Relaxed structures from a DFT study of interstitial Co in Y3Al5O12 (Ia-3d)

They can include metastable forms and reference structures, such as a clean host or a free molecule. Learned potentials proposed many of the starting structures, and made any amorphous part.

A periodic cell (Al20CoO48Y12, charge +4, net moment 5 μB), relaxed in DD-RSH-CAM with forces of up to 0.10 eV/Å left:
81
Lattice="6.0052 6.0052 -6.0052 6.0052 6.0052 6.0052 6.0052 -6.0052 -6.0052" pbc="T T T"
O 11.58 0.655 -10.136
Al 10.934 -0.975 -9.733
O 13.279 2.398 -8.658
O 10.841 3.276 -8.645
Co 10.855 1.181 -8.385
O 9.124 1.433 -8.196
Al 12.174 3.102 -7.506
O 8.335 3.623 -7.265
O 7.789 -0.402 -6.576
O 11.493 1.695 -6.593
O 6.6 -4.19 -6.381
O 12.616 4.25 -6.338
Al 9.044 -1.509 -6.052
Y 14.884 4.508 -6.056
Al 9.081 4.611 -5.894
Y 8.92 1.4 -5.83
O 6.66 1.794 -5.704
O 10.248 -0.341 -5.467
O 7.816 5.704 -5.369
O 13.796 6.405 -5.431
O 5.46 4.317 -5.305
O 9.619 3.321 -4.866
O 8.446 -2.622 -4.812
O 14.367 2.608 -4.823
Y 6.105 -2.909 -4.568
Al 6.156 2.881 -4.485
Y 12.024 3.011 -4.479
O 6.35 -0.593 -4.201
O 12.365 0.591 -4.187
O 11.674 5.411 -4.224
O 15.268 4.748 -3.699
O 8.636 1.192 -3.583
O 9.441 7.241 -3.589
O 4.838 2.526 -3.384
O 7.286 3.583 -3.363
O 13.164 8.502 -3.366
Al 7.494 -0.01 -2.987
Y 10.503 -0.006 -2.955
Y 4.504 0.131 -3.05
Al 9.046 2.994 -2.967
Al 14.933 2.989 -3.009
Y 7.664 6.033 -2.988
Al 10.568 6.016 -3.016
Y 13.538 6 -3.012
O 10.801 2.392 -2.656
O 13.19 3.6 -2.656
O 8.613 -1.22 -2.398
O 2.637 1.232 -2.43
O 9.431 4.797 -2.443
O 5.565 5.38 -2.072
O 6.356 0.62 -1.806
O 11.68 6.611 -1.801
Y 6.078 2.945 -1.478
Al 11.993 3.011 -1.519
Y 11.898 8.932 -1.547
O 3.599 3.367 -1.258
O 8.462 2.632 -1.214
O 9.638 8.671 -1.193
O 4.245 -0.337 -0.604
O 10.258 0.318 -0.57
O 7.804 6.342 -0.61
O 11.405 4.22 -0.384
Al 12.083 0.078 -0.075
Al 6.006 0.055 0.022
Y 3.053 1.548 -0.02
Al 9.038 1.491 -0.001
Y 9.066 4.501 -0.043
Al 12.01 5.975 -0.041
Al 9.015 7.504 -0.009
Al 6.075 5.977 0.111
O 6.586 4.231 0.326
O 5.406 1.821 0.364
O 10.251 6.401 0.581
O 9.572 2.642 1.213
Al 5.967 3.05 1.482
O 8.695 4.833 2.412
O 4.776 3.654 2.63
Al 8.9 3.077 2.859
Al 3.037 3.021 2.968
Al 7.52 6.012 3.011
O 6.428 5.353 4.254

A periodic cell (Al20CoO48Y12, charge -1), relaxed in DD-RSH-CAM:
81
Lattice="6.0052 6.0052 -6.0052 6.0052 6.0052 6.0052 6.0052 -6.0052 -6.0052" pbc="T T T"
O 11.498 0.23 -10.299
Co 10.972 1.906 -9.648
Al 10.488 -0.083 -8.833
O 13.507 2.629 -8.581
O 9.212 1.11 -8.264
Al 11.997 2.769 -7.637
O 8.394 3.395 -7.206
O 7.784 -0.442 -6.525
O 12.529 4.135 -6.433
O 6.65 -4.149 -6.319
O 11.376 1.758 -6.28
Al 9.104 -1.49 -6.04
Y 9.002 1.501 -5.984
Al 8.988 4.523 -5.992
Y 15.044 4.492 -6.01
Al 12.005 5.93 -6.028
O 6.598 1.782 -5.659
O 10.242 -0.356 -5.384
O 7.797 5.677 -5.42
O 13.789 6.298 -5.434
O 8.652 -2.616 -4.79
O 14.433 2.647 -4.805
O 9.579 3.393 -4.793
Y 6.476 -2.65 -4.558
Al 5.997 2.995 -4.513
Y 11.998 3.021 -4.546
O 6.408 -0.458 -4.183
O 12.392 0.601 -4.191
O 11.614 5.386 -4.221
O 8.662 1.25 -3.592
O 9.411 7.226 -3.596
O 15.343 4.756 -3.521
O 4.796 2.39 -3.376
O 7.2 3.555 -3.383
O 13.194 8.393 -3.344
Y 4.506 -0.016 -2.994
Y 10.532 0.074 -2.975
Al 3 2.99 -3
Al 8.978 3.051 -3.01
Y 13.486 5.944 -2.996
Al 10.472 5.973 -3
Y 7.351 6.255 -2.973
Al 9.176 9.04 -2.963
Al 7.551 0.066 -2.947
O 4.741 -2.398 -2.71
O 10.789 2.436 -2.629
O 13.204 3.57 -2.633
O 8.731 -1.119 -2.388
O 2.659 1.213 -2.41
O 9.327 4.805 -2.375
O 6.369 0.583 -1.77
O 11.639 6.562 -1.798
O 5.634 5.26 -1.686
Y 6.032 2.999 -1.51
Al 11.994 3.005 -1.484
Y 12.026 8.989 -1.489
O 8.395 2.623 -1.22
O 3.611 3.342 -1.222
O 9.708 8.632 -1.175
O 4.202 -0.367 -0.606
O 10.215 0.396 -0.61
O 7.78 6.407 -0.577
O 11.401 4.24 -0.358
Y 3.054 1.488 0.011
Al 8.959 1.473 -0.015
Y 8.994 4.496 -0.018
Al 6.008 5.994 0.042
Al 11.995 6.04 -0.02
Al 9.021 7.512 0.004
Al 12.008 11.993 -0.006
O 11.416 10.158 0.304
O 5.432 1.781 0.367
O 6.634 4.201 0.402
O 10.21 6.358 0.6
O 9.41 2.607 1.225
Al 6.022 2.987 1.503
O 8.606 4.812 2.428
O 4.871 3.624 2.67
Al 8.888 3.055 3.02
Al 7.507 6.033 3.022
O 6.378 5.464 4.233

A periodic cell (Al20CoO48Y12, charge -1), relaxed in DD-RSH-CAM:
81
Lattice="6.0052 6.0052 -6.0052 6.0052 6.0052 6.0052 6.0052 -6.0052 -6.0052" pbc="T T T"
O 11.489 0.018 -10.247
Co 10.985 1.751 -9.557
Al 10.46 -0.289 -8.854
O 13.442 2.678 -8.546
O 9.335 1.084 -8.369
Al 12.029 2.924 -7.553
O 8.44 3.366 -7.236
O 7.811 -0.404 -6.562
O 6.601 -4.163 -6.354
O 12.552 4.197 -6.373
O 11.402 1.794 -6.315
Al 9.111 -1.474 -6.045
Y 9.025 1.505 -5.996
Al 9.005 4.512 -6.017
Y 15.03 4.491 -6
Al 5.999 5.961 -5.998
Al 12 5.98 -6.001
O 6.62 1.79 -5.668
O 7.786 5.63 -5.461
O 10.252 -0.336 -5.389
O 13.799 6.333 -5.408
O 8.616 -2.563 -4.777
O 14.405 2.622 -4.807
O 9.591 3.39 -4.807
Y 6.455 -2.642 -4.589
Al 5.997 2.989 -4.517
Y 11.993 3.022 -4.519
O 6.412 -0.432 -4.19
O 12.382 0.608 -4.191
O 11.618 5.41 -4.205
O 8.671 1.248 -3.607
O 15.266 4.686 -3.555
O 9.425 7.256 -3.585
O 4.788 2.397 -3.372
O 7.203 3.529 -3.382
O 13.217 8.402 -3.346
Y 4.508 0.016 -2.985
Al 7.552 0.079 -2.951
Y 10.529 0.068 -2.972
Al 8.975 3.05 -3.02
Al 10.474 5.993 -2.991
Y 13.485 5.973 -3.006
Y 7.375 6.257 -3.032
Al 9.137 9.05 -2.954
O 4.797 -2.38 -2.687
O 10.77 2.432 -2.638
O 13.175 3.564 -2.633
O 8.723 -1.109 -2.375
O 2.639 1.207 -2.405
O 9.343 4.805 -2.386
O 6.375 0.591 -1.762
O 11.648 6.59 -1.8
O 5.612 5.234 -1.66
Y 6.043 2.99 -1.495
Al 11.966 3.005 -1.493
Y 12.014 8.987 -1.5
O 8.409 2.622 -1.215
O 3.587 3.343 -1.221
O 9.679 8.636 -1.184
O 4.205 -0.351 -0.596
O 10.222 0.385 -0.58
O 7.782 6.399 -0.571
O 11.416 4.267 -0.377
Al 8.981 1.488 0.004
Y 8.996 4.511 -0.04
Al 6.022 6.001 0.031
Al 12.002 6.063 -0.023
Al 9.01 7.512 -0.003
Y 2.985 1.492 0.06
O 11.393 10.116 0.275
O 5.435 1.79 0.382
O 6.647 4.204 0.414
O 10.218 6.375 0.588
O 9.458 2.642 1.224
Al 6.024 2.997 1.511
O 8.627 4.83 2.428
O 4.855 3.625 2.666
Al 8.917 3.091 2.986
Al 7.498 6.028 3.02
Al 8.964 8.957 3.011
O 6.37 5.441 4.225
